DFT results

ZnMgAsO4F (space group C2/c) by B3LYP → calculated band gap 5.0 eV
CaBi2NbO6 (space group R3) by WC → calculated band gap 0.0 eV
Zn3Sn3Se4Te2 (space group C2/m) by PBEsol+D3(BJ) → calculated band gap 0.0 eV
SrB2PbO6 (space group R-3), -1.5% biaxial strain in the (0001) plane by DFT-HSE06 → calculated band gap 3.8 eV
Fe3Pt4Cu (space group P4/mmm) by HSE03 → calculated band gap 0.0 eV
Mg2ZrTiO6 (space group R3), -2.4% biaxial strain in the (11-20) plane by GW (G₀W₀@PBEsol) → calculated band gap 5.8 eV
AlO (aluminum(II) oxide) (space group P41212) by DSH → calculated band gap 5.1 eV
Mg3ZnO4 (space group R-3m) by DFT-PBEsol → calculated band gap 3.2 eV
Au2CuIn (space group Pmmn) by HISS → calculated band gap 0.0 eV
SrLa2TaO6 (space group R-3), on the lattice of SrLa2RuO6 by LAK → calculated band gap 0.0 eV
wurtz-stannite Cu2MnSiSe4 by DFT-PBEsol → calculated band gap 0.3 eV
Sn3Ge4Si3 (space group Imm2) by DFT-HSE06 → calculated band gap 0.7 eV
UGe2 (space group Cmmm), +4.5% biaxial strain in the (100) plane, other dimensions held by DFT-HSE06 → calculated band gap 0.0 eV [experimental value: unstrained UGe2 (Cmmm): band gap = 0 eV (a metal, no gap)]
SnSSe (space group Pm) by DFT (LDA) → calculated band gap 0.5 eV [experimental value: SnSSe (alloy, P-3m1): band gap = 1.59 eV (nanostructure, diffuse reflectance)]
Be3ZnTe3S (space group R3m), Cm order with 50% unlike pairs by PBEsol+D3(BJ) → calculated band gap 1.7 eV
Rb4ZrTiBi4 (space group I222) by DD-RSH-CAM → calculated band gap 0.7 eV
AgCuHgGeSe4 (space group C2) by DFT-HSE06 → calculated band gap 0.4 eV
Ga2Al3P5 (space group Cm), -0.75% uniaxial strain along [100] by DFT-r2SCAN → calculated band gap 1.8 eV
Cu2MoSe4 (space group Aem2) by DFT-HSE06 → calculated band gap 0.0 eV
Ba3PSb (space group Pmmn) by DD-r2SCANH → calculated band gap 1.3 eV
Rb2CaF2I2 (space group I4/mmm) by DFT-r2SCAN → calculated band gap 4.7 eV
C16H30Si2 (space group P-1), at 2 GPa by DFT-PBEsol → calculated band gap 3.4 eV
laitakarite (Bi4Se3) (space group R-3m), -1.2% uniaxial strain along [0001] by HSEsol → calculated band gap 0.0 eV
NaAg2AlF6 (space group Fm-3m), at 6 GPa by DFT-HSE06 → calculated band gap 4.4 eV